## monoclinic BaSO3 (space group P21/m)
PBEsol+D3(BJ) results
volume: 15 Å³ per atom

## NbSi (space group Cmcm)
PET-OMAD-S (machine-learned potential) results
volume: 15 Å³ per atom

## rhombohedral cesium niobium oxide CsNbO3 (space group R3m)
r2SCAN results
volume: 15 Å³ per atom
observed: CsNbO3 (P21/c): volume = 18.67 Å³/atom (diffraction)

## MgLaZn2Ga (space group I-4m2)
WC results
volume: 20 Å³ per atom

## hexagonal Zr2N2Te (space group P63/mmc), (0001) plane strained biaxially by -1%
HSE06 results
volume: 16 Å³ per atom

## monoclinic calcium copper fluoride CaCuF4 (space group P21/c)
HSE06 results
volume: 14 Å³ per atom
observed: CaCuF4 (I4/mcm): volume = 12.43 Å³/atom (diffraction)

## tetragonal ordered Ta1.5Nb0.5W (space group P4/mmm)
r²SCAN-L results
volume: 17 Å³ per atom

## orthorhombic In3BP3Sb (space group Amm2)
PET-OMat-S (machine-learned potential) results
volume: 24 Å³ per atom

## orthorhombic ordered Ba0.5Sr0.5O2 (space group Cmmm), (100) plane strained biaxially by +0.5%
PBEsol+D3 results
volume: 15 Å³ per atom

## tetragonal yttrium copper manganese germanide YCuMnGe2 (space group I-4m2), uniaxial strain ∥ [110]: +1.5%
r²SCAN+rVV10 results
volume: 17 Å³ per atom

## V3Mo5 (space group P4/mmm)
PET-OMat-S (machine-learned potential) results
volume: 15 Å³ per atom

## Cu4Zn2Sn2Se7S (space group P1)
r²SCAN0 results
volume: 23 Å³ per atom

## tetragonal lithium indium aluminum telluride Li3InAl2Te6 (space group I-4)
optB88-vdW results
volume: 31 Å³ per atom

## ilmenite-type LiNbO3 (space group R-3), (11-20) plane strained biaxially by +1%
CHGNet 0.3.0 (machine-learned potential) results
volume: 12 Å³ per atom
observed: unstrained LiNbO3 (R-3): volume = 11.26 Å³/atom (diffraction)

## ZrS2 (space group Fd-3m)
PBEsol results
volume: 23 Å³ per atom

## HfPtS2Se2 (space group P-3m1)
optB88-vdW results
volume: 23 Å³ per atom

## tetragonal Ni2Ag2Zn intermetallic (space group I4/mmm)
PET-OMat-S (machine-learned potential) results
volume: 14 Å³ per atom

## LiNaMoSe4 (space group I-4)
r²SCAN+rVV10 results
volume: 30 Å³ per atom

## monoclinic strontium gallium oxide SrGa4O7 (space group C2/c), uniaxial strain ∥ [001]: +1.6%
PBEsol results
volume: 14 Å³ per atom
observed: unstrained SrGa4O7 (C2/c): volume = 14.11 Å³/atom (diffraction)

## tetragonal strontium nickel gallium germanide SrNiGaGe2 (space group I4mm)
BEEF-vdW results
volume: 20 Å³ per atom

## triclinic Sn3PtS4Se2Te2 (space group P1)
HSE06+D3(BJ) results
volume: 23 Å³ per atom

## rhombohedral rubidium cerium sulfide RbCeS2 (space group R-3m), uniaxial strain ∥ [1-100]: -1.2%
PBEsol results
volume: 28 Å³ per atom
observed: unstrained RbCeS2 (R-3m): volume = 29.77 Å³/atom (293 K, diffraction)

## monoclinic ordered Sr0.5Ca0.5Se2 (space group P2/c)
SevenNet-0 (machine-learned potential) results
volume: 29 Å³ per atom

## orthorhombic Cd3BeSeTe3 (space group Pmm2)
r²SCAN-L results
volume: 30 Å³ per atom